With DFT-PBE, we obtain for GaLiO2 (P4/mmm, tetragonal) a volume per atom of 9 Å³ per atom. As measured, GaLiO2 (Pna21) has a volume of 10.75 Å³/atom (diffraction). With DFT (LDA), we obtain for SnBaS2 (R-3m, rhombohedral) a minimum optical phonon frequency ω_min at the Γ point (imaginary modes negative) of 41.27 1/cm. With DFT-PBEsol, we obtain for PtPd3Ge2Si2 (Pm, monoclinic) (under uniaxial strain of +1% in the [100] direction, other dimensions fixed) an average DOS within approximately ±0.2 eV of the Fermi level of 0.261 states/eV per atom, a strain energy of 0.872 meV atom⁻¹ and a tension-positive uniaxial stress of 2.042 GPa. Calculations on HfZrPb2O6 (I4mm, tetragonal) with MACE-MPA-0 (machine-learned potential) yield a minimum optical phonon frequency ω_min at the Γ point (imaginary modes negative) of -65.80 1/cm. With DFT-PBEsol, we obtain for ZnMg5O6 (Cmmm, orthorhombic) (at 8 GPa) a volume per atom of 9 Å³ per atom. Calculations on FeCdO2 (P4/mmm, tetragonal) with revPBE yield an average DOS within approximately ±0.2 eV of the Fermi level of 0.512 states/eV per atom, an average Fermi velocity of 3.525 10⁵ m/s, a spin polarisation near the Fermi level of -64.48 % and a maximum local spin moment of 2.669 Bohr magnetons. With DFT (r2SCAN), we obtain for ordered GaAs0.75Sb0.25 (R3m, rhombohedral) ((0001) plane strained biaxially by -2.4%) a strain along the (0001) plane normal of 1.034 %. With EAM (force field), we obtain for Ag3Pd (P-6m2, hexagonal) a volume per atom of 16 Å³ per atom.